Computed values

We ran PET-MAD-S 1.6 (machine-learned potential) on Mg₄CuSe₅ (#71) and found that its mean atomic volume is 19.9 Å³ per atom.
When Sr3Ga2As4 (C2/m) is calculated with PET-OMat-S (machine-learned potential), the mean atomic volume is 27.7 Å³ per atom.
We ran DFT-PBEsol on KTlI₂ (#12) (remark: doubtful: it relaxed to a cell whose proportions differ from the given one's by over 8%) and found that its mean atomic volume is 42.2 Å³ per atom.
We ran Stillinger-Weber (force field) on HgZn₄S₂Te₃ (#160) and found that its mean atomic volume is 25.7 Å³ per atom.
When Cu₂TeBr₆ (#148) is calculated with HSE06+D3, the mean atomic volume is 29.7 Å³ per atom.
We ran DFT-r2SCAN on TaIrNi₄ (#216) and found that its mean atomic volume is 11.9 Å³ per atom.
When CuAl2-type FeGe₂ is calculated with DFT-PBEsol, the mean atomic volume is 13.7 Å³ per atom.
We ran PET-OMat-S+D3(BJ) (machine-learned potential) on Ga₅As₄Sb (#82) and found that its mean atomic volume is 24.0 Å³ per atom.
When In₃Ga₃NP₄As (#1) is calculated with r2SCAN+D3(BJ)-ATM, the mean atomic volume is 21.2 Å³ per atom.
We ran DFT-PBEsol on Ca₇MgC₁₆ (#69) and found that its mean atomic volume is 16.3 Å³ per atom.
When CrPdAs (#62) is calculated with DFT-r2SCAN, the mean atomic volume is 15.5 Å³ per atom.
We ran DFT-PBEsol on Mg₂CdHgZn₂Te₆ (#5) and found that its mean atomic volume is 31.8 Å³ per atom.
We ran vdW-DF-cx on LiZnCl3 (C2/m) and found that its mean atomic volume is 22.7 Å³ per atom.
When TiWMoAl (#216) is calculated with DFT-PBEsol, the mean atomic volume is 15.3 Å³ per atom.
We ran DFT-r2SCAN on LaPt4 (I4/mmm) and found that its mean atomic volume is 19.2 Å³ per atom.
When RbKC₂O₂ (#63) is calculated with DFT-r2SCAN, the mean atomic volume is 17.4 Å³ per atom.
When Sc3Se (Cmcm) is calculated with DFT-r2SCAN, the mean atomic volume is 21.3 Å³ per atom.
We ran PET-OMat-S (machine-learned potential) on Mn₂Ag₂AsS₆ (#12) (remark: not the ground state) and found that its mean atomic volume is 20.6 Å³ per atom.
We ran PET-OMat-S (machine-learned potential) on Pt₃Pd₂Zn₄ (#164) and found that its mean atomic volume is 14.7 Å³ per atom.
As measured, BiBr3 (C2/m) has a volume of 36.37 Å³/atom (diffraction). When BiBr₃ (#14) is calculated with rev-vdW-DF2, the mean atomic volume is 35.6 Å³ per atom.
When CaH4O2Br2 (C2/m) is calculated with WC, the mean atomic volume is 18.6 Å³ per atom.
When Al₃Ga₂N₃As₂ (#5) is calculated with MS-PBEl, the mean atomic volume is 15.0 Å³ per atom.
We ran r2SCAN+SOC on SrPdP (#38) and found that its mean atomic volume is 22.0 Å³ per atom.
We ran DFT-r2SCAN on Sr₅CaSSe₃Te₂ (#8) and found that its mean atomic volume is 31.9 Å³ per atom.